We ran r²SCAN on HfTa3C4 (C2/m) and found that its density is 13.99 g/cm³, its mean distance to the nearest neighbour is 2.237 Å, its lattice constant a is 10.57 Å, its lattice constant b is 3.183 Å, its lattice constant c is 5.515 Å and its β of the conventional cell is 100.1 °.
When Al4CoNb2 (Cm, #8) (AFM, alternating (001) planes) is calculated with r²SCAN, the density is 5.434 g/cm³ and the mean distance to the nearest neighbour is 2.611 Å.
When PtV3TiZr (R3m, #160) is calculated with r²SCAN, the density is 8.530 g/cm³, the mean distance to the nearest neighbour is 2.668 Å, the lattice constant a is 5.017 Å, the lattice constant c is 13.05 Å and the mean distance from the Pt site to its 6 nearest neighbours is 2.613 Å.
When Ti2Nb2Ge3 (R-3m) is calculated with r²SCAN, the density is 6.564 g/cm³, the mean distance to the nearest neighbour is 2.585 Å, the lattice constant a is 3.953 Å, the lattice constant c is 28.01 Å and the mean distance from the Ge site to its 6 nearest neighbours is 2.612 Å.
We ran GGA-PBEsol on L12 Pd3Ti and found that its density is 10.55 g/cm³, its mean distance to the nearest neighbour is 2.734 Å, its lattice constant a is 3.866 Å and its mean distance from the Ti site to its 12 nearest neighbours is 2.734 Å. Experimentally, it has a = 3.82 Å (diffraction).
We ran r²SCAN on Hg6Mg2Sr (Immm, #71) and found that its density is 9.916 g/cm³, its mean distance to the nearest neighbour is 2.928 Å, its lattice constant a is 3.873 Å, its lattice constant b is 8.317 Å, its lattice constant c is 13.93 Å and its mean distance from the Hg site to its first shell of neighbours is 3.023 Å.
When Sn3Pd2Ni2 (Amm2, #38) is calculated with GGA-PBEsol, the density is 9.368 g/cm³, the mean distance to the nearest neighbour is 2.622 Å, the lattice constant a is 3.896 Å, the lattice constant b is 3.683 Å, the lattice constant c is 16.96 Å and the mean distance from the Pd site to its first shell of neighbours is 2.765 Å.
When Sn2P3O10 (Cm, #8) is calculated with r²SCAN, the density is 4.170 g/cm³, the mean distance to the nearest neighbour is 1.609 Å, the lattice constant a is 5.617 Å, the lattice constant b is 14.59 Å, the lattice constant c is 4.836 Å and the β of the conventional cell is 99.73 °.
When Ir6CrZr (P4/mmm, #123) is calculated with GGA-PBEsol, the density is 18.70 g/cm³, the mean distance to the nearest neighbour is 2.662 Å, the lattice constant a is 5.485 Å, the lattice constant c is 3.826 Å and the mean distance from the Zr site to its 12 nearest neighbours is 2.775 Å.
We ran r2SCAN+rVV10 on BaPbNCl (Pmm2) and found that its density is 6.135 g/cm³, its mean distance to the nearest neighbour is 2.601 Å, its lattice constant a is 3.769 Å, its lattice constant b is 5.651 Å, its lattice constant c is 5.006 Å and its mean distance from the N site to its 2 nearest neighbours is 2.317 Å.
We ran GGA-PBEsol on SnPdGd (P-62m, #189) and found that its density is 9.865 g/cm³, its mean distance to the nearest neighbour is 2.862 Å, its lattice constant a is 7.459 Å, its lattice constant c is 4.008 Å and its mean distance from the Sn site to its 12 nearest neighbours is 3.129 Å.
When FePd4Mn4 (C2/m) is calculated with GGA-PBEsol (remark: not the ground state), the density is 9.243 g/cm³, the mean distance to the nearest neighbour is 2.636 Å, the lattice constant a is 8.286 Å, the lattice constant b is 3.882 Å, the lattice constant c is 8.118 Å and the β of the conventional cell is 105.2 °.
When double perovskite NbScBa2O6 is calculated with GGA-PBEsol, the density is 6.146 g/cm³, the mean distance to the nearest neighbour is 2.184 Å, the lattice constant a is 8.191 Å and the mean distance from the Sc site to its 6 nearest neighbours is 2.104 Å. When it is measured, a = 8.234 Å (X-ray powder diffraction).
We ran GGA-PBEsol on Pd4Si (P4/nmm, #129) and found that its density is 10.14 g/cm³, its mean distance to the nearest neighbour is 2.475 Å, its lattice constant a is 3.929 Å, its lattice constant c is 9.628 Å and its mean distance from the Pd site to its first shell of neighbours is 2.643 Å. Experimentally, Pd4Si (triclinic, P-1) has a density of 10.67 g/cm³ (calculated from X-ray cell).
When Ag2Pt9Cr (P4/mmm, #123) is calculated with GGA-PBEsol, the density is 18.72 g/cm³, the mean distance to the nearest neighbour is 2.731 Å, the lattice constant a is 3.908 Å, the lattice constant c is 11.75 Å and the mean distance from the Ag site to its 12 nearest neighbours is 2.789 Å.
We ran r²SCAN on NbZr2HfSe8 (I4/mmm, #139) and found that its density is 6.518 g/cm³, its mean distance to the nearest neighbour is 2.799 Å, its lattice constant a is 6.516 Å, its lattice constant c is 13.03 Å and its mean distance from the Se site to its 4 nearest neighbours is 2.821 Å.
When Pb2HFBr2 (P-4m2, #115) is calculated with HSE, the density is 7.145 g/cm³, the mean distance to the nearest neighbour is 2.733 Å, the lattice constant a is 4.124 Å, the lattice constant c is 8.122 Å and the mean distance from the Pb site to its 4 nearest neighbours is 2.504 Å.
We ran r²SCAN on Zn2Hg2CdS5 (C2221, #20) and found that its density is 5.766 g/cm³, its mean distance to the nearest neighbour is 2.425 Å, its lattice constant a is 5.684 Å, its lattice constant b is 28.66 Å, its lattice constant c is 5.690 Å and its mean distance from the Cd site to its 4 nearest neighbours is 2.542 Å.
When Ca2SrTeN4 (Pmn21, #31) is calculated with HSE, the density is 3.985 g/cm³, the mean distance to the nearest neighbour is 2.094 Å, the lattice constant a is 7.834 Å, the lattice constant b is 6.467 Å, the lattice constant c is 5.781 Å and the mean distance from the Te site to its 4 nearest neighbours is 1.934 Å.
We ran r²SCAN on Ca2TeSe (P4/mmm) and found that its density is 4.373 g/cm³, its mean distance to the nearest neighbour is 3.282 Å, its lattice constant a is 5.354 Å, its lattice constant c is 3.798 Å and its mean distance from the Ca site to its 8 nearest neighbours is 3.282 Å.
We ran GGA-PBEsol on double perovskite barium magnesium tungstate and found that its density is 7.309 g/cm³, its mean distance to the nearest neighbour is 2.135 Å, its lattice constant a is 8.072 Å and its mean distance from the Mg site to its 6 nearest neighbours is 2.102 Å. Experiment gives it a = 8.099 Å (powder X-ray diffraction).
We ran r²SCAN on LiZrNiIn (P4/nmm) and found that its density is 6.651 g/cm³ and its mean distance to the nearest neighbour is 2.684 Å.
When AuCo2Sn2 (Pmma) is calculated with GGA-PBEsol, the density is 11.41 g/cm³, the mean distance to the nearest neighbour is 2.584 Å, the lattice constant a is 5.389 Å, the lattice constant b is 4.161 Å, the lattice constant c is 7.165 Å and the mean distance from the Au site to its 12 nearest neighbours is 2.842 Å.
We ran r²SCAN on Ga6N2P3As (P3m1) and found that its density is 4.834 g/cm³, its mean distance to the nearest neighbour is 2.165 Å, its lattice constant a is 3.665 Å, its lattice constant c is 18.14 Å and its mean distance from the Ga site to its first shell of neighbours is 2.234 Å.
When TaVSi (I4/mmm, #139) is calculated with r²SCAN, the density is 9.233 g/cm³, the mean distance to the nearest neighbour is 2.507 Å, the lattice constant a is 3.722 Å, the lattice constant c is 13.50 Å and the mean distance from the V site to its 5 nearest neighbours is 2.613 Å.
When Bi5InEu2 (I4/mmm, #139) is calculated with GGA-PBEsol (remark: not the ground state), the density is 10.43 g/cm³, the mean distance to the nearest neighbour is 3.447 Å, the lattice constant a is 6.938 Å, the lattice constant c is 9.686 Å and the mean distance from the Eu site to its 12 nearest neighbours is 3.454 Å.
When SnZrHfS3Se3 (Cm, #8) is calculated with r2SCAN+D3(BJ), the density is 5.472 g/cm³, the mean distance to the nearest neighbour is 2.581 Å, the lattice constant a is 19.45 Å, the lattice constant b is 3.713 Å, the lattice constant c is 6.065 Å and the β of the conventional cell is 90.92 °.
We ran r2SCAN+rVV10 on SiSe3 (P21/m) and found that its density is 4.386 g/cm³, its mean distance to the nearest neighbour is 2.360 Å, its lattice constant a is 6.287 Å, its lattice constant b is 3.402 Å, its lattice constant c is 9.739 Å and its β of the conventional cell is 105.6 °.
We ran r²SCAN on GaLaOSe2 (P4/nmm, #129) and found that its density is 5.935 g/cm³, its mean distance to the nearest neighbour is 2.362 Å, its lattice constant a is 4.080 Å, its lattice constant c is 12.86 Å and its mean distance from the Ga site to its 6 nearest neighbours is 2.714 Å.
We ran r²SCAN on CrV10 (C2/m, #12) and found that its density is 6.491 g/cm³, its mean distance to the nearest neighbour is 2.524 Å, its lattice constant a is 12.25 Å, its lattice constant b is 4.213 Å, its lattice constant c is 6.430 Å and its β of the conventional cell is 120.1 °.
We ran r²SCAN on Be2Cd3Te5 (Imm2, #44) and found that its density is 5.560 g/cm³, its mean distance to the nearest neighbour is 2.579 Å, its lattice constant a is 4.326 Å, its lattice constant b is 21.74 Å, its lattice constant c is 6.309 Å and its mean distance from the Te site to its first shell of neighbours is 2.496 Å.
When Rh7Cr3 (C2/m, #12) is calculated with r²SCAN (remark: not the ground state), the density is 10.69 g/cm³, the mean distance to the nearest neighbour is 2.630 Å, the lattice constant a is 13.71 Å, the lattice constant b is 3.802 Å, the lattice constant c is 5.347 Å and the β of the conventional cell is 102.5 °.